Calculated properties

Q: What does PET-OMat-S+D3(BJ) (machine-learned potential) give for tetragonal Cd4SSeTe2 (P-42m)?
A: The V/N is 30.7 Å³ per atom.

Q: What does DFT (PBE) give for Cu3Ag3Sn2 (P4mm)?
A: The V/N is 17.4 Å³ per atom.

Q: What does MACE-MPA-0+D3(BJ) (machine-learned potential) give for Li2SbTaO6 (R3)?
A: The V/N is 11.2 Å³ per atom.

Q: What does PET-OMat-S (machine-learned potential) give for Cd<sub>2</sub>PCl (R-3m)?
A: The V/N is 23.2 Å³ per atom.

Measurements on TiO2 (P42/mnm) find a volume of 10.39 Å³/atom (diffraction).
Task: estimate the DFT (PBEsol) result for cubic TiO<sub>2</sub> (Fm-3m).
Answer: V/N 9.1 Å³ per atom

As measured, unstrained Cu (Fm-3m) has a volume of 11.81 Å³/atom (diffraction).
Q: What does PBE+rVV10L give for fcc Cu (+1% [111] uniaxial strain)?
A: The V/N is 11.9 Å³ per atom.

Q: What does MACE-MPA-0 (machine-learned potential) give for L12 NbRu<sub>3</sub> (pressure: 2.5 GPa)?
A: The V/N is 14.9 Å³ per atom.

Q: What does DFT (PBE) give for Ce<sub>2</sub>NiZrO<sub>6</sub> (Fm-3m)?
A: The V/N is 12.8 Å³ per atom.

Task: estimate the PBE+D3(BJ) result for Ti2SeTe3 (P-3m1).
Answer: V/N 24.8 Å³ per atom

Q: What does DFT (PBEsol) give for Sn<sub>2</sub>PbSi (R3m) (-2% [0001] uniaxial strain)?
A: The V/N is 32.0 Å³ per atom.

Task: estimate the r2SCAN meta-GGA result for Pb<sub>2</sub>TeS (R-3m) (+3% equibiaxial strain in (0001)).
Answer: V/N 31.4 Å³ per atom

Q: What does DFT (PBEsol) give for CeRhZn2In3 (P-4m2)?
A: The V/N is 20.9 Å³ per atom.

Task: estimate the MACE-MPA-0 (machine-learned potential) result for In4PAs2Sb (Cm) (-0.75% biaxial strain in the (001) plane).
Answer: V/N 30.1 Å³ per atom

When unstrained SiC (R3m) is measured, the volume is 10.33 Å³/atom (diffraction).
Task: estimate the Tersoff (force field) result for 4H-SiC (-1.6% [0001] uniaxial strain).
Answer: V/N 10.2 Å³ per atom

Q: What does SevenNet-l3i5 (machine-learned potential) give for Mg<sub>2</sub>Ge<sub>3</sub>O<sub>8</sub> (P6<sub>3</sub>mc)?
A: The V/N is 10.7 Å³ per atom.

When CuInW2O8 (C2/c) is measured, the volume is 11.68 Å³/atom (diffraction).
Task: estimate the DFT (PBEsol) result for CuInW<sub>2</sub>O<sub>8</sub> (P2).
Answer: V/N 11.5 Å³ per atom